Within PBE+U, BST50 (Fm-3m) is found to have a calculated band gap Eg of 2.19 eV. In experiments on Ba0.5Sr0.5TiO3 (alloy, Pm-3m), the optical gap is 3.96 eV (film).
Within PBE, ordered In0.5Ga1.5O3 (Cm) (ε = +2.25% along [010], all other strain components zero) is found to have a calculated band gap Eg of 1.45 eV. In experiments on In0.5Ga1.5O3 (alloy), the band gap is 4.55 eV (film).
Within GFN1-xTB (tight binding), 4H-SiC (P63mc) (at 7.5 GPa) is found to have a calculated band gap Eg of 2.41 eV. When SiC (4H, P63mc) at ambient pressure is measured, the band gap is 3.23 eV (indirect).
Co8Ta3Ti (P3m1) (-1.5% [0001] uniaxial strain) was studied in PBEsol, where its calculated band gap Eg equals 0.00 eV.
Within HSEsol, O6Si2Sn (C222) is found to have a calculated band gap Eg of 5.09 eV.
Within HSE06@PBE, MgInAlO4 (Imma) is found to have a calculated band gap Eg of 4.28 eV.
Within PBEsol, Al2As2GaP (P3m1) (-0.5% [0001] uniaxial strain) is found to have a calculated band gap Eg of 1.18 eV.
MgPbSSe (R3m) was studied in PBE, where its calculated band gap Eg equals 0.84 eV.
Ag3Br2I (P-3m1) was studied in RPBE, where its calculated band gap Eg equals 1.04 eV.
lithium indium oxide (I41/amd) was studied in HSE06@PBE, where its calculated band gap Eg equals 3.29 eV. As measured, LiInO2 (I41/amd) has a band gap of 4.0 eV (tetragonal, powder, UV-vis diffuse reflectance).
AsBrInTl (Fmmm) (under biaxial strain of +1% in the (100) plane) was studied in PBEsol, where its calculated band gap Eg equals 0.00 eV.
Within rev-vdW-DF2, CoMnV2O7 (C2) (+3% uniaxial strain along [010]) is found to have a calculated band gap Eg of 0.00 eV.
Within GW (G0W0@PBE), CO6Si2 (C2) is found to have a calculated band gap Eg of 8.90 eV.
Within LDA, N8Nb3Ti4Zr (R3m) (+1% [0001] uniaxial strain) is found to have a calculated band gap Eg of 0.00 eV.
SSeTe2Zn4 (P-42m) was studied in r2SCAN0, where its calculated band gap Eg equals 2.87 eV.
Ge2HfN8Si3 (C2) (under biaxial strain of -2% in the (001) plane) was studied in HSE06@PBE, where its calculated band gap Eg equals 3.24 eV.
Within r²SCAN, Nb2PtRu (P4/mmm) is found to have a calculated band gap Eg of 0.00 eV.
B6N5P (Cm) (+2% biaxial strain parallel to (010), zero out-of-plane strain) was studied in HSE06@PBE, where its calculated band gap Eg equals 2.23 eV.
Within r²SCAN, PZT 50/50 (P4mm) is found to have a calculated band gap Eg of 2.13 eV.
Ge4SSe2Te (Pm) (under biaxial strain of +1.5% in the (001) plane) was studied in r2SCAN+rVV10, where its calculated band gap Eg equals 0.96 eV.
wurtzite SiGe (P63mc) was studied in HSE03+SOC, where its calculated band gap Eg equals 0.76 eV. When Si0.5Ge0.5 (alloy, amorphous) is measured, the optical gap is 1.45 eV (film, hydrogenated a-Si,Ge:H, about 50 at.% Ge, glow discharge, Tauc plot).
Within LDA, ordered NiIn0.5Al1.5 (Fmm2) is found to have a calculated band gap Eg of 0.00 eV.
AlAs3In3P (P3m1) was studied in PBEsol, where its calculated band gap Eg equals 0.22 eV.
AgMo3 (P4/mmm) was studied in PW91, where its calculated band gap Eg equals 0.00 eV.
Al2LaO6Y (I-42m) was studied in PBE0@PBE, where its calculated band gap Eg equals 6.15 eV.
Within rVV10, Bi5SbSe2Te7 (P3m1) (under biaxial strain of -0.5% in the (0001) plane) (remark: doubtful: the gap is so narrow that the bands may be crossed or inverted) is found to have a calculated band gap Eg of 0.09 eV.
Within TPSS, Cd5S2Se2Te (I-4m2) (+1.5% biaxial strain in the (100) plane) is found to have a calculated band gap Eg of 0.57 eV.
Within GW (G0W0@LDA), zinc-blende ZnS (F-43m) is found to have a calculated band gap Eg of 3.44 eV. In experiments on it, the band gap is 3.8 eV (cubic, single crystal).
B2NP (P3m1) (under 4 GPa pressure) was studied in r2SCAN+D3(BJ), where its calculated band gap Eg equals 0.00 eV.
magnesium tin nitride (P3m1) (under 10 GPa pressure) was studied in PBEsol, where its calculated band gap Eg equals 0.00 eV. Measurements on MgSnN2 (alloy, Fm-3m) at ambient pressure find a band gap of 2.3 eV.
Within PBE0, aluminum nitride is found to have a calculated band gap Eg of 6.28 eV. Experiment gives it a band gap of 6.2 eV (wurtzite, 300 K, direct).
Within B3LYP, zirconium silicate (F-43m) (under 1.5 GPa pressure) is found to have a calculated band gap Eg of 6.68 eV. As measured, ZrSiO4 (amorphous) at ambient pressure has a band gap of 6.0 eV.